First-principles data

WS2 containing 10^20.7 Nb atoms/cm³, grown at 700 °C and anion richness 0.7 (0 = anion-poor, 1 = anion-rich) by VASP (PBEsol) (remark: in holes, at the solubility limit) => log₁₀ of the upper limit on doping in cm⁻³ 20.61
Sc-Zr-Al compound ScZrAl6 (space group #225) by r²SCAN => cell volume per atom 17 Å³/atom
Ruddlesden-Popper SnBa2O4 by r²SCAN => cell volume per atom 16 Å³/atom; vs measured: volume = 16.17 Å³/atom (diffraction)
tantalum arsenide Ta5As4 (space group #87), (210) slab by r²SCAN => surface energy γ 1.4 J/m²
CsCl-type GaRu, (211) slab by r²SCAN => surface energy γ 2.2 J/m²
SiS2 (space group #5) by DD-r2SCANH => theoretical Eg 4.4 eV
lutetium gold silicide LuAuSi (space group #187), (0001) slab by r2SCAN+rVV10 => work function Φ 2.8 eV
TiCuGe2 (space group P4/nmm) by r²SCAN => ρ 7.17 g/cm^3, energy above the convex hull of competing phases 22 meV/atom, cohesion energy 4.42 eV/atom, DOS at the Fermi level 0.49 per eV per atom